## Ta4Ru3 in P6/mmm
optB86b-vdW results
mean atomic volume: 16.3 Å³/atom

## ordered In0.5Al0.5P in P3m1, uniaxial [0001] strain of -2.25%
GGA-PBEsol results
mean atomic volume: 22.5 Å³/atom

## CaMn2Bi2 in P21/m
HSE results
remark: not the ground state; doubtful: it relaxed to a cell whose proportions differ from the given one's by over 8%
mean atomic volume: 28.0 Å³/atom

## Zn2SiO4 in I-42m, uniaxial [001] strain of -0.5%
LDA+U results
mean atomic volume: 11.1 Å³/atom
expt.: unstrained Zn2SiO4 (R-3): volume 12.42 Å³/atom (diffraction)

## BaPtAlIn in Cm
SG4 results
mean atomic volume: 26.0 Å³/atom

## PdNi4AlP in P4/mmm
rVV10 results
mean atomic volume: 12.5 Å³/atom

## InGaSTe in P-3m1
HSE06+D3(BJ) results
mean atomic volume: 26.7 Å³/atom

## LaCu2BiO2Se2 in P4mm, +0.5% biaxial strain in the (100) plane
rMS-RPBEl results
mean atomic volume: 18.0 Å³/atom